First-principles data

optB88-vdW run on MgSn3O4 (P4mm) finished: calculated lowest direct bandgap = 1.828 eV
WC run on hexagonal trisodium antimonide (P63/mmc, No. 194) finished: calculated lowest direct bandgap = 0.435 eV; vs lab value: band gap = 1.1 eV (α)
PBE+U run on Rb2V2Sb2O7 (P-3m1, No. 164) finished: E_form = -2.09 eV atom⁻¹
HSEsol run on Mg2InVO6 (Cc) finished: calculated lowest direct bandgap = 3.574 eV
MACE-MPA-0 (machine-learned potential) run on Ti2Si3C5 (R3m, No. 160), (0001) in-plane biaxial strain of -1.5% finished: V/N = 11.4 Å³/atom
PBE+U run on NaTi2V6O13 (P1) finished: largest single-site spin moment (m_max) = 2.250 μB
EAM (force field) run on D022 tantalum trialuminide, at 16 GPa finished: V/N = 15.0 Å³/atom; vs lab value: TaAl3 (I4/mmm) at ambient pressure: volume = 15.75 Å³/atom (293 K, diffraction)
DFT-LDA run on Al3AsSb2 (P3m1, No. 156) (remark: without LO-TO splitting) finished: highest phonon wavenumber at q = 0 (without LO–TO splitting) = 361 cm^-1
DFT (PBE) run on SrMgHfTiO6 (F-43m, No. 216), at 8 GPa finished: calculated lowest direct bandgap = 1.611 eV
PET-OMAD-S (machine-learned potential) run on lithium monoarsenide (P4/mmm, No. 123) finished: V/N = 15.7 Å³/atom; vs lab value: LiAs (P21/c): volume = 18.01 Å³/atom (diffraction)
MACE-MPA-0 (machine-learned potential) run on SnGeBi4Te8 (C2/m, No. 12), (001) in-plane biaxial strain of -2.25% finished: strain energy = 4.759 meV atom⁻¹, half-trace of the in-plane stress tensor (compression negative) = -1.046 GPa
Buckingham (force field) run on titanium(IV) oxide-II (Pbcn, No. 60), +0.8% axial strain in the [001] direction finished: strain energy = 0.540 meV atom⁻¹, σ (uniaxial, tension positive) = 2.176 GPa
DFT (PBEsol) run on TiMoN (P3m1, No. 156) finished: E_form = -1.00 eV atom⁻¹
HSE06 hybrid DFT run on YSc2InN4 (P2/m, No. 10), +1.5% shear deformation between [100] and [010] finished: calculated band-gap energy = 1.85 eV
HSE06 hybrid DFT run on lead zirconate titanate 50/50 (P4/mmm, No. 123), initial structure: P4/mmm finished: calculated band-gap energy = 2.89 eV
rev-vdW-DF2 run on ordered W0.5Mo0.5Te2, sheet finished: average in-plane Young's modulus Y2D = 84.31 N/m